Simulation summary

At the LDA level, HfWO4 (space group Pmn2_1) shows a calculated band gap of 0.00 eV.
At the PET-OMAD-S (machine-learned potential) level, YReOs2Si2 (space group Cmmm) (at p = 1.5 GPa) shows a volume of 15.9 Å³ per atom.
At the PBE+D3(BJ) level, SrSnO2 (space group P4mm) (remark: doubtful) shows a calculated band gap of 0.96 eV.
At the optB86b-vdW level, Ru3PtIrSi5 (space group P4mm) (remark: doubtful: it includes the strain energy of another functional's geometry) shows a formation energy of -0.43 eV per atom.
At the MACE-MPA-0 (machine-learned potential) level, 2H-Si0.5Ge0.5 (-1.2% [0001] uniaxial strain) (remark: without LO-TO splitting) shows a highest zone-center phonon of 324 cm⁻¹. Measurements on Si0.5Ge0.5 (diamond-type random alloy, Fd-3m) find a highest zone-centre phonon of 490 cm⁻¹ (film, 300 K, Raman scattering).
At the PBEsol level, YAlS3 (space group R32) shows a formation energy of -1.52 eV per atom.
At the PBEsol0 level, TaNb2VO10 (space group Pm) (at p = 6 GPa) shows a calculated smallest direct gap of 3.472 eV.
At the GFN1-xTB (tight binding) level, VTiCN (space group R3m) (+2% [1-100] uniaxial strain) shows an energy relative to the unstrained cell of 3.546 meV/atom and a uniaxial stress, positive in tension of 5.828 GPa.